First-principles data

[WC] AlCoMn6 in P4/mmm (remark: doubtful): total magnetic moment per atom = 0.78 Bohr magnetons per atom
[LDA+U] FeLuNO in P4/mmm: total magnetic moment per atom = 1.00 Bohr magnetons per atom
[DFT (r2SCAN)] CuMnZr2 in I4/mmm: volume = 16.6 Å³ per atom
[MACE-MPA-0 (machine-learned potential)] AlInB2P4 in I-42m: E_f = -0.09 eV atom⁻¹
[HSE06+D3] C6H7N3OS in P21/c, pressure: 2 GPa: computed bandgap energy = 3.23 eV
[PET-OMat-S (machine-learned potential)] Al3Co4Ti in I4/mmm: C44 = 120.6 GPa, ν_VRH = 0.311, v_L (polycrystal) = 6.649 km/s, transverse sound velocity v_t of the polycrystalline aggregate = 3.483 km/s, Debye temperature (elastic) = 507.2 K
[DFT (LDA)] L12 FePd3 in Pm-3m, at 5 GPa (remark: doubtful): Fermi-surface average of v_F = 2.475 10⁵ m/s
[DFT (PBEsol)] Cr4SnS8 in F-43m, spins parallel: lattice parameter a = 9.989 Å, density = 3.886 g/cm^3, mean NN distance = 2.366 Å
[PET-OMAD-S+D3(BJ) (machine-learned potential)] Cd3BeSeTe3 in Cm: volume = 28.2 Å³ per atom
[r2SCAN-L] Cd6BeTe7 in R3: volume = 33.3 Å³ per atom
[hybrid DFT (HSE06)] cubic perovskite CuLaO3: volume = 11.3 Å³ per atom [experiment: CuLaO3 (P4/mmm): volume 11.59 Å³/atom (diffraction)]
[DFT (PBEsol)] InFe2Ti in P4/mmm, moments aligned in the same direction: total magnetic moment per atom = 0.19 Bohr magnetons per atom
[DFT (r2SCAN)] AgTeS2 in Pmn21, at 4 GPa: distance from Te to its farthest first-shell neighbor = 2.373 Å, ΔV/V = -10.62 %
[DFT (PBEsol)] TmCsO2 in R-3m: bulk modulus K = 84 GPa
[PET-OMat-S (machine-learned potential)] pyrochlore lanthanum zirconium oxide, biaxial ε_∥ = +2.4%, (111) plane: volume = 15.0 Å³ per atom [experiment: unstrained La2Zr2O7 (Fd-3m): volume 14.35 Å³/atom (diffraction)]
[GW (G0W0@HSE06)] CuAu-ordered copper indium disulfide in P-4m2, biaxial ε_∥ = -0.8%, (001) plane: optical absorption threshold at 10 per micron = 2.434 eV, reflectivity at 589 nm = 23.26 %, index of refraction at 589 nm = 2.815, Im(ñ) at 589 nm = 0.344, index of refraction at 193 nm = 2.518, Im(ñ) at 193 nm = 1.434 [experiment: unstrained CuInS2 (chalcopyrite, I-42d): refractive index 2.6]